Simulation summary

Cd6Mg2Se4Te3S in Cm / GGA-PBEsol / volumetric mass density: 5.147 g/cm^3 / mean distance to the closest neighbouring atom: 2.606 angstrom / a-axis lattice constant: 14.24 angstrom / cell parameter along the b axis: 8.717 angstrom / lattice parameter c: 10.38 angstrom / conventional unit cell angle β: 133.3 °
B12P6As3BiSb2 in Pm / r²SCAN / a-axis lattice constant: 5.878 angstrom / cell parameter along the b axis: 6.770 angstrom / lattice parameter c: 8.292 angstrom
WHfO4(101) surface in P4/mmm, thickness t = 11.5 Å / GGA-PBE (remark: doubtful: it includes the strain energy of another functional's geometry) / E_surf: 1.0 J/m^2
cuprite (Cu2O), neutral Cu vacancy, 24-atom host supercell, O-rich regime / r2SCAN+D3(BJ) (remark: doubtful: it includes the strain energy of another functional's geometry) / formation enthalpy: -0.1 eV
Sn2Pt2S7Se in Cm, sheet, 2 layers / r2SCAN+D3(BJ) (remark: doubtful) / ionisation energy: 6.6 eV
hcp Au in P63/mmc / GGA-PBE / V/N: 18 Å^3/atom [experiment: volume = 17.77 Å³/atom (diffraction)]
Na2BrF in P4/mmm, substitutional O impurity at the Br site, 1 out of 8 / GGA-PBE / cell spin magnetic moment: 1 Bohr magnetons / max. atomic spin moment m_s: 0.482 Bohr magnetons
SnGe2SSe2(11-20) surface in P3m1, thickness t = 7.9 Å / GGA-PBEsol / mean distance to the closest neighbouring atom: 2.542 angstrom / slab thickness between the outermost nuclei: 6.105 angstrom / minimum atomic pair distance r_min: 2.450 angstrom
CdBr2, 2D sheet / r²SCAN / a-axis lattice constant: 4.012 angstrom / mean distance to the closest neighbouring atom: 2.794 angstrom / distance between the outermost atomic planes: 3.124 angstrom / average nearest-neighbor distance around Cd (CN = 6): 2.794 angstrom
Re2LaSiC in Cmcm / GGA-PBE / V/N: 17 Å^3/atom
GaAlTe2, sheet, under -0.8% of biaxial strain in its plane / GGA-PBEsol / calculated largest energy gap near the Fermi level: 1.789 eV / calculated HOMO-LUMO energy gap ΔE_HL: 1.789 eV
NbScS4 in P2/m, 2D sheet, 2L / PBE+D3(BJ) / cleavage energy: 0.5 J/m^2
Cd2PI(11-20) surface in P3m1, thickness t = 10.9 Å / GGA-PBE / electron affinity: 3.9 eV
MoReS4 in Cm / MS2 / N(E) within ~0.2 eV of E_F: 0.427 states/eV per atom
L10 MnPt / SevenNet-0 (machine-learned potential) (remark: not the ground state) / V/N: 15 Å^3/atom [experiment: volume = 13.79 Å³/atom (diffraction)]
NbHfO4(001) surface in I41/a, thickness t = 10.4 Å / WC / work function φ: 3.8 eV
MnLiAs in P4/nmm / DFT-LDA / N(E) within ~0.4 eV of E_F: 0.252 states/eV per atom / max. atomic spin moment m_s: 3.495 Bohr magnetons [experiment: ordered moment = 3.72 μB (tetragonal, antiferromagnetic, for Mn, 1.6 K, neutron powder diffraction)]
SnFeCu2S4 in Fmm2 / GGA-PBEsol / max. atomic spin moment m_s: 2.828 Bohr magnetons
MnVB2 in Amm2 / GGA-PBEsol / total magnetic moment per atom: 0.3 μ_B/atom
rock-salt SnTe in Fm-3m, (001) surface, 6.3 Å film / GGA-PBEsol / mean distance to the closest neighbouring atom: 2.896 angstrom / slab thickness between the outermost nuclei: 3.138 angstrom / minimum atomic pair distance r_min: 2.896 angstrom
NbTaAs4(010) surface in Cm, thickness t = 10.1 Å / r²SCAN / E_surf: 1.7 J/m^2
Al5GaN6 in P3m1, neutral Al-on-Ga antisite, 48-atom supercell / GGA-PBEsol / calculated largest energy gap near the Fermi level: 2.927 eV / calculated HOMO-LUMO energy gap ΔE_HL: 2.927 eV
Zn3Sn in Pmmn / r²SCAN (remark: doubtful: it relaxed to a cell whose proportions differ from the given one's by over 8%) / formation enthalpy: 0.1 eV atom⁻¹
Si3CGe2 in I-4m2 / DFT-LDA (remark: doubtful) / N(E) within ~0.4 eV of E_F: 0.131 states/eV per atom